Simulation summary

rock-salt MgS (Fm-3m) by hybrid DFT (HSE06) => computed band gap 3.80 eV
orthorhombic Ti2Nb4ReBi (Pmmm) by DFT (r2SCAN) => magnetic moment 0.00 μB per atom
Ba2PI (P-3m1) by DD-r2SCANH with spin-orbit coupling => computed band gap 2.52 eV
CaTaN2 (P63/mmc) by DFT (r2SCAN) => share of sunlight that a flat surface absorbs 61 %, transmittance of daylight through a film 200 nm thick 9 %
orthorhombic BaThO3 (Pnma) by DFT (r2SCAN) => static dielectric constant 23.0
hexagonal HfCo3BeB (P-6m2) by DFT (r2SCAN) (remark: the magnetic order is undecided) => magnetic moment 0.06 μB per atom
hexagonal SrRhHgH (P-6m2) by DFT (r2SCAN) => volume 18.5 Å³ per atom
rhombohedral Sr2GaNbO6 (R-3m) by r2SCAN+rVV10 => density 5.86 g/cm³, energy above competing phases 29 meV/atom, cohesive energy 6.10 eV/atom
MgInBiH (P4/nmm) by DFT (PBEsol) => logarithmic mean energy of the phonons that couple 6.3 meV, London penetration depth without defects 45 nm, coherence length without defects 174 nm, spread of the superconducting gap over the Fermi surface 37 %, product of λ and the phonons' mean square energy 314 meV²
tetragonal CaSnSb2 (P4/mmm) by DFT (PBEsol) => density 5.63 g/cm³, states at Fermi level 0.84 per eV per atom
orthorhombic Ag2SO4 (Ccce) by r2SCAN+D4 => volume 16.2 Å³ per atom; vs observed: Ag2SO4 (Fddd): volume = 13.40 Å³/atom (diffraction)
tetragonal LiPd2H2 (I4/mmm) by DFT (r2SCAN) => volume 9.7 Å³ per atom
LiCaCd2 (Fm-3m) by DFT (PBEsol) => computed band gap 0.00 eV
rhombohedral NaTlSe2 (R-3m) by DFT (r2SCAN) => volume 25.4 Å³ per atom
rhombohedral Sr2Cd3O5 (R3m) by r2SCAN with spin-orbit coupling => spin splitting at the valence edge in r2SCAN 0.000 meV, Rashba coefficient of the valence edge in r2SCAN 0.07 eV Å, share of the valence edge's spins on one axis in r2SCAN 97 %, overall share of the valence edge's spins on one axis in r2SCAN 62 %, spin splitting at the conduction edge in r2SCAN 0.000 meV
L12 ThIn3 by anisotropic Eliashberg theory in PBEsol => superconducting temperature by anisotropic Eliashberg theory 0.0 K
cubic Rb2LiTlF6 (Fm-3m) by DFT (r2SCAN) => computed band gap 4.23 eV
rhombohedral Ga2S3 (R-3m) by r2SCAN+D4 => volume 18.9 Å³ per atom; vs observed: Ga2S3 (Cc): volume = 21.34 Å³/atom (294 K, diffraction)
Zn4SI6 (R3) by r2SCAN+rVV10 => density 5.01 g/cm³, energy above competing phases 21 meV/atom, cohesive energy 2.39 eV/atom
tetragonal Ga3Al7 (I-4m2) by DFT (r2SCAN) => magnetic moment 0.00 μB per atom
orthorhombic Y2FeN3 (Immm) by DFT (r2SCAN) => largest atomic moment 2.22 μB, magnetisation 0.00 T, lead of parallel spins over the best other order -192 meV per magnetic atom
hexagonal MgInP3O9 (P-6c2) by hybrid DFT (HSE06) => computed least direct gap 4.35 eV
YZrN2 (P4/mmm) by DFT (r2SCAN) => volume 13.2 Å³ per atom
AuSbTe (C2/m) by DFT (r2SCAN) => formation energy -0.10 eV per atom